{"formula": "SnPtS4", "sg": "P2/m, #10", "case": "(001) plane strained biaxially by -1%", "xc": "GW (G₀W₀@PBE)", "computed VBM–CBM gap [eV]": 1.46}
{"formula": "CoCu3", "sg": "C2/m, #12", "xc": "EAM (force field)", "modulus of rigidity (Hill average) [GPa]": 55.12, "Young's modulus (Voigt–Reuss–Hill average) [GPa]": 144.9, "Poisson's ratio νH in the Hill approximation": 0.315, "polycrystalline longitudinal sound velocity [km s⁻¹]": 4.788, "S-wave velocity of the polycrystalline material [km s⁻¹]": 2.490, "elastic Debye temperature θD [K]": 365.9}
{"formula": "collapsed tetragonal CaFe2As2", "xc": "LDA (VWN)", "electronic DOS in a window of about ±0.2 eV centered on the Fermi energy [states/eV per atom]": 0.480}
{"formula": "Ge2C3", "sg": "R3m", "xc": "DFT (PBEsol)", "formation enthalpy [eV per atom]": 0.79}
{"formula": "HfZrSeS3O2", "case": "2D sheet, in-plane strain: -1%, biaxial", "xc": "DFT-LDA", "conduction-band effective mass [mₑ]": 0.76}
{"formula": "stishovite (SiO2)", "sg": "P4_2/mnm, #136", "case": "under +3.6% shear between [100] and [001]", "xc": "GW (G₀W₀@PBE)", "computed VBM–CBM gap [eV]": 8.49, "experiment": "unstrained SiO2 (P42/mnm): optical gap = 8.75 eV (single crystal, 290 K, optical absorption threshold)"}
{"formula": "MoSe2", "case": "2D sheet", "xc": "DFT (PBEsol)", "electron affinity χ [eV]": 3.78}
{"formula": "Pb3C2Ge", "sg": "P3m1, #156", "case": "external pressure of 2 GPa", "xc": "DFT-LDA", "change in cell volume [%]": -3.241}
{"formula": "In4Ga2NSb5", "sg": "P3m1, #156", "xc": "PET-OMAD-S (machine-learned potential)", "modulus of rigidity (Hill average) [GPa]": 13.04, "Young's modulus (Voigt–Reuss–Hill average) [GPa]": 35.85, "elastic constant C11 [GPa]": 57.78, "elastic constant C12 [GPa]": 44.74, "elastic constant C13 [GPa]": 32.43, "elastic constant C33 [GPa]": 98.15}
{"formula": "ordered In0.5Ga0.25Sc0.25N", "sg": "Cm, #8", "xc": "PET-OMat-S (machine-learned potential)", "atomic volume [Å³/atom]": 14.6}
{"formula": "VRhO3", "sg": "R3c, #161", "xc": "PBE+U", "largest atomic spin magnetic moment [Bohr magnetons]": 1.880}
{"formula": "LaLuAl2O6", "sg": "P4/mmm, #123", "xc": "DFT (PBE)", "a-axis lattice constant [Å]": 3.741, "c-axis lattice parameter [Å]": 7.478, "density [g/cm³]": 7.359, "⟨dNN⟩ [Å]": 2.010, "minimum first-shell distance around Lu [Å]": 2.594, "longest Lu bond length in the first coordination shell [Å]": 2.645}
{"formula": "α-Si3N4", "case": "(0001) plane strained biaxially by -1%", "xc": "DFT (PBE)", "ε⊥ (normal to the (0001) plane) [%]": 0.567}
{"formula": "MoReS3Se", "sg": "Pm", "case": "+3% biaxial strain in the (001) plane", "xc": "DFT-LDA", "electronic DOS in a window of about ±0.4 eV centered on the Fermi energy [states/eV per atom]": 0.458}
{"formula": "ordered Ta0.5Nb0.5MoSe4", "case": "2D sheet", "xc": "r2SCAN meta-GGA", "work function [eV]": 5.63}
{"formula": "CdGe2Cl6", "sg": "P-3m1, #164", "xc": "HSE06@PBE", "computed smallest valence-to-conduction band gap at the same k-point [eV]": 3.740}
{"formula": "PtSe2", "case": "2D sheet, in-plane strain: -1.5%, biaxial", "xc": "PET-MAD-S 1.6 (machine-learned potential)", "remark": "without LO-TO splitting", "maximum zone-center phonon frequency (no LO-TO splitting) [cm^-1]": 223}
{"formula": "GeTiO4", "sg": "F-43m, #216", "xc": "DFT (PBE)", "modulus of rigidity (Hill average) [GPa]": 21.36, "Young's modulus (Voigt–Reuss–Hill average) [GPa]": 59.71, "elastic constant C11 [GPa]": 115.3, "elastic constant C12 [GPa]": 88.07, "elastic constant C44 [GPa]": 28.92}
{"formula": "ordered Cd0.5Zn0.5MnTe2", "sg": "Cm, #8", "case": "+2% (001) biaxial strain, out-of-plane dimension fixed", "xc": "DFT (PBEsol)", "largest atomic spin magnetic moment [Bohr magnetons]": 4.307, "total energy per atom referenced to zero strain [meV per atom]": 6.440, "average in-plane normal stress (+ tensile, − compressive) [GPa]": 1.769}
{"formula": "Y2Fe2O3S3", "sg": "P-4m2, #115", "xc": "DFT (PBE)", "electronic DOS in a window of about ±0.2 eV centered on the Fermi energy [states/eV per atom]": 0.650, "degree of spin polarisation around EF [%]": -60.80, "largest atomic spin magnetic moment [Bohr magnetons]": 1.722}
{"formula": "Ti2Si3C5", "sg": "P3m1, #156", "case": "uniaxially strained by +1% along [0001]", "xc": "HSE06 hybrid DFT", "remark": "doubtful: it includes the strain energy of another functional's geometry", "total energy per atom referenced to zero strain [meV per atom]": 1.461}
{"formula": "TiNiAl", "sg": "Amm2, #38", "case": "uniaxially strained by +3% along [010]", "xc": "DFT-LDA", "total magnetic moment per atom [μ_B/atom]": 0.11}
{"formula": "Au2Cu2In3Sn", "sg": "Pmm2", "case": "+0.5% biaxial strain in the (001) plane", "xc": "PW91", "electronic DOS in a window of about ±0.2 eV centered on the Fermi energy [states/eV per atom]": 0.337}
{"formula": "CoRhO3", "sg": "Cmcm, #63", "xc": "r2SCAN meta-GGA", "largest atomic spin magnetic moment [Bohr magnetons]": 2.680}